Formula & Space group & Method & Compression modulus [GPa] & measured \\
\hline
Mg$_{2}$SnI$_{6}$ & P$\bar{3}$1m & r2SCAN+rVV10 & 17 & - \\
YCoAl & Pnma & DFT-r2SCAN & 77 & - \\
VW$_{8}$O$_{25}$ & P$\bar{1}$ & DFT-r2SCAN & 168 & - \\
NiZr8As4Te8 & R-3m & DFT-r2SCAN & 59 & - \\
MnSi & Pnma & DFT-r2SCAN & 100 & MnSi (P213): bulk modulus 167 GPa (X-ray diffraction in a diamond anvil cell) \\
ordered Sr$_{0.5}$Ca$_{0.5}$YSc$_{2}$GaSiS$_{2}$ & P2$_{1}$/m & DFT-r2SCAN & 82 & - \\
RbIn2Te4 & Cmce & r2SCAN+rVV10 & 18 & - \\
HfCu$_{6}$Al$_{6}$ & Immm & DFT-r2SCAN & 138 & - \\
PtGe2Si3As2 & P-1 & r2SCAN+rVV10 & 108 & - \\
Lu$_{2}$YN$_{3}$ & Immm & DFT-r2SCAN & 180 & - \\
LaScSi$_{2}$B$_{2}$O$_{10}$ & Pc & DFT-r2SCAN & 144 & - \\
Ba$_{3}$PaTa$_{5}$O$_{18}$ & P321 & DFT-r2SCAN & 91 & - \\
ScGaO$_{3}$ & P6$_{3}$cm & DFT-r2SCAN & 198 & - \\
TiPd$_{2}$ & Immm & DFT-r2SCAN & 178 & - \\
SrCa2Al6C6 & P-31m & DFT-r2SCAN & 129 & - \\
ZrAl$_{2}$ & P6/mmm & DFT-r2SCAN & 115 & - \\
Cd$_{2}$Cr$_{3}$IrS$_{8}$ & P4$_{3}$32 & DFT-r2SCAN & 95 & - \\
Ba$_{2}$Ca(BO$_{3}$)$_{2}$ & C2/m & DFT-r2SCAN & 86 & - \\
BaInI3 & Pnma & DFT-r2SCAN & 17 & - \\
Ni3Ga2GeSi3 & P3m1 & DFT-r2SCAN & 143 & - \\
Ga$_{7}$GeTcSi$_{7}$O$_{28}$ & P1 & DFT-r2SCAN & 123 & - \\
InPF$_{6}$ & R$\bar{3}$ & DFT-r2SCAN & 19 & - \\
MgZrRh$_{2}$ & Fm$\bar{3}$m & DFT-PBEsol & 166 & - \\
Cu$_{3}$PSeS$_{3}$ & Pmn2$_{1}$ & r2SCAN+rVV10 & 87 & - \\
FePt$_{2}$Hg & P4/mmm & DFT-r2SCAN & 170 & - \\
Ca$_{2}$MoO$_{5}$ & C2 & DFT-r2SCAN & 80 & - \\
PbHfO$_{4}$ & Cmmm & DFT-r2SCAN & 183 & - \\
Sr2Cu3TaO6 & P63/mcm & DFT-r2SCAN & 97 & - \\
LaGa5Pb & P4/nmm & DFT-PBEsol & 49 & - \\
FeBi$_{2}$ & I4/mcm & DFT-r2SCAN & 67 & - \\
InSb$_{2}$Te$_{4}$ & R$\bar{3}$m & r2SCAN+rVV10 & 34 & - \\
Na$_{2}$Si$_{4}$O$_{9}$ & P2$_{1}$/c & r2SCAN+rVV10 & 38 & - \\